Computed values

Within r2SCAN meta-GGA, MnPt2Al in Cmmm (remark: not the ground state) is found to have a formation energy of -0.87 eV/atom.
Co4 Rh1 Ti3 in R-3m was studied in rMS-RPBEl, where its formation energy equals -0.38 eV/atom.
Within HSE06 hybrid DFT, Co2 W1 in C2/m is found to have a volume of 11.7 Å³/atom.
dimorphite (As₄S₃) in Pnma (at a pressure of 0.5 GPa) was studied in N12, where its hole mass (harmonic mean over directions) equals 1.669 m_e.
Within r2SCAN meta-GGA, B1 N2 Sc1 in R3m is found to have a mean electron effective mass of 1.39 m_e.
Within PET-MAD-S 1.6 (machine-learned potential), Ag1 Au1 Ga2 Te8 in P-1 is found to have a formation energy of -0.10 eV/atom.
Within EAM (force field), Ag4 Co3 Cu1 in P2/m (+0.5% (001) biaxial strain) is found to have a volume of 14.5 Å³/atom.
Within HSE06 hybrid DFT, Hg2 Pb3 S4 Te1 in Imm2 (with the lattice vectors of Cd₃Hg₂S₄Te) is found to have a theoretical band gap of 1.05 eV.
Within PET-OMAD-S (machine-learned potential), TiNbPb2As2 in P4mm is found to have a formation energy of 0.09 eV/atom.
Bi2 O6 U1 in P-3m1 (biaxially strained by +1.5% in the (0001) plane, cell otherwise fixed) was studied in DFT (PBEsol), where its theoretical band gap equals 1.45 eV.
zircon-type ScVO₄ (+1.5% (110) biaxial strain) was studied in r2SCAN meta-GGA, where its energy relative to the unstrained cell equals 3.362 meV/atom and its mean in-plane stress, positive in tension equals 3.206 GPa.
Co1 Ir1 Mg1 Sn1 in F-43m was studied in PBEsol+DMFT, where its largest lasting moment of a d shell in the paramagnet equals 0.513 μB, its largest instantaneous moment of a d shell equals 1.423 μB and its mass enhancement of the quasiparticles equals 1.946.
Within DFT (PBEsol), In4 Te3 in Pnnm (-4.5% (100) biaxial strain) is found to have a volume of 29.5 Å³/atom. In experiments on unstrained In4 Te3 (Pnnm), the volume is 31.62 Å³/atom (diffraction).
Within optB88-vdW, Ba2 P2 Tl1 in Cmc2₁ (remark: doubtful: it includes the strain energy of another functional's geometry) is found to have a formation energy of -0.87 eV/atom.
cubic SrTaO₃ (+3% (110) biaxial strain) was studied in r2SCAN+SOC, where its volume equals 13.5 Å³/atom.
La2Ni3MnGe4 in P-4m2 was studied in DFT (PBEsol), where its net magnetic moment equals 0.24 μB/atom.
Within PET-OMAD-S+D3(BJ) (machine-learned potential), Al4 As3 In2 P3 in P3m1 is found to have a lowest optical phonon at the zone centre (negative if imaginary) of 31.23 cm⁻¹.
Within optB86b-vdW, C₄₈H₂₀Cl₄ in P-1 is found to have a mean electron effective mass of 6.04 m_e.
Pt7 W1 in Fm-3m was studied in HSE12s, where its volume equals 15.1 Å³/atom.
Ga2 Sb2 Se3 Te3 in Imm2 was studied in DFT (PBEsol), where its density of states within about 0.2 eV of the Fermi level equals 0.427 states/eV per atom.
Within PBEsol+DMFT, Co1 O2 S2 Sr2 Zn1 in P3m1 is found to have a largest lasting moment of a d shell in the paramagnet of 2.814 μB and a largest instantaneous moment of a d shell of 2.851 μB.
NiVO4 in P2/c (-2.25% uniaxial strain along [010]) was studied in r2SCAN meta-GGA, where its volume equals 9.2 Å³/atom.
In1 Pt2 Zr1 in P4/mmm was studied in PET-OMAD-S (machine-learned potential), where its volume equals 17.8 Å³/atom.
Within HSE06 hybrid DFT, Cu1 Mg1 Sc1 Zn1 in P-43m is found to have a theoretical band gap of 0.00 eV.
Ag3 As1 O4 in C2/c was studied in SevenNet-0 (machine-learned potential), where its volume equals 15.5 Å³/atom. As measured, Ag3 As1 O4 (P-43n) has a volume of 14.31 Å³/atom (diffraction).
Nb2 Pt3 S8 in P-3m1 was studied in PET-MAD-S 1.6+D3(BJ) (machine-learned potential), where its shear modulus (Hill average) equals 6.37 GPa, its Young's modulus (Hill average) equals 17.46 GPa, its elastic constant C11 equals 39.92 GPa, its elastic constant C12 equals 16.32 GPa, its elastic constant C13 equals 14.76 GPa and its elastic constant C33 equals 33.27 GPa.
Within r2SCAN meta-GGA, UV2 in Fd-3m is found to have a lattice constant a of 7.265 Å, a density of 11.77 g/cm³, a mean distance to the nearest neighbour of 2.716 Å, a shortest distance from U to its first shell of neighbours of 3.012 Å and a longest distance from U to its first shell of neighbours of 3.146 Å.
full-Heusler ZrCo2Ga in Fm-3m (+1% biaxial strain in the (001) plane) was studied in DFT-LDA, where its orbital moment of the most magnetic element equals 0.017 μB, its energy relative to the unstrained cell equals 1.833 meV/atom and its mean in-plane stress, positive in tension equals 1.992 GPa.
α2-Ti₃Al was studied in SevenNet-0 (machine-learned potential), where its formation energy equals -0.33 eV/atom. Measurements on Ti3Al (P63/mmc) find a formation enthalpy of -100 kJ/mol.
Within HSE06+D3(BJ), C₅H₃At₂N in Fmm2 is found to have a theoretical band gap of 3.42 eV.
Co1 La2 O4 in Cmce (FM) was studied in TM, where its density of states within about 0.4 eV of the Fermi level equals 0.319 states/eV per atom, its spin polarisation near the Fermi level equals -43.31 % and its largest spin moment on one atom equals 1.170 μB. When Co1 La2 O4 (Cmce) is measured, the ordered moment is 2.9 μB (for Co).
Within PET-OMat-S (machine-learned potential), C1 Ge6 Si5 in P3m1 is found to have a formation energy of 0.22 eV/atom.